At the DFT (r2SCAN) level, BaRuGa3 [I4mm] shows a density of states within about 0.2 eV of the Fermi level of 0.526 states/eV per atom, a Drude plasma energy (mean over directions) of 2.943 eV, a Drude plasma energy (in the basal plane) of 2.910 eV, a Drude plasma energy (along c) of 3.009 eV, a resistivity times mean free path, ρλ (mean over directions) of 25.08 10⁻¹⁶ Ω m² and a resistivity times mean free path, ρλ (in the basal plane) of 22.69 10⁻¹⁶ Ω m².

At the HSE12 level, hexagonal ZrO [P-62m] (+1.6% uniaxial strain along [1-100]) shows a volume of 12.7 Å³ per atom. In the lab, unstrained ZrO (Fm-3m) shows a volume of 12.33 Å³/atom (diffraction).

According to DFT (r2SCAN), Fr₂NbSeCl₅ [#107] ([001] axis strained uniaxially by -3%) has a lowest optical phonon at the zone centre (negative if imaginary) of 34.94 cm⁻¹, a mean electronic relative permittivity of 3.252 and a long-wavelength refractive index (mean over directions) of 1.803.

At the TASK level, SrGa₄ [#139] shows a density of states within about 0.2 eV of the Fermi level of 0.166 states/eV per atom.

According to DFT (PBEsol), KRbLaYTe₂S₂ [#10] (remark: doubtful: the cell and its end members may not have kept one structure) has an energy of mixing from KRbLaYTe4 and KRbLaYS4 in the P2/m structure of 39.81 meV/atom.

At the MACE-MPA-0+D3(BJ) (machine-learned potential) level, KBa₂ReO₆ [#225] (remark: without LO-TO splitting) shows a highest zone-center phonon frequency of 846 cm⁻¹.

At the vdW-DF2 level, MgSb₂F₁₂ [#2] shows a formation energy of -2.66 eV per atom.

According to DD-r²SCANH, LiScSTe [#156] has a calculated band gap of 2.09 eV.

According to DFT (LDA), Y₄FeRuNi₂ [#139] has a density of states within about 0.2 eV of the Fermi level of 0.510 states/eV per atom.

According to MACE-MPA-0 (machine-learned potential), ScPdSi [#189] has a shear modulus (Hill average) of 66.27 GPa, a Young's modulus (Hill average) of 168.3 GPa, an elastic constant C11 of 199.9 GPa, an elastic constant C12 of 68.13 GPa, an elastic constant C13 of 96.12 GPa and an elastic constant C33 of 176.2 GPa.

According to mBEEF, ordered Sn₀.₅Ge₀.₂₅Si₀.₂₅ [#156] (-0.75% (11-20) biaxial strain) has a density of states within about 0.2 eV of the Fermi level of 0.184 states/eV per atom, a mean Fermi velocity of 4.144 10⁵ m/s, an energy relative to the unstrained cell of 0.921 meV/atom and a mean in-plane stress, positive in tension of -0.727 GPa.

At the DFT (PBEsol) level, CaLaZnNbO₆ [#1] (remark: doubtful) shows a mean electron effective mass of 1.50 electron masses.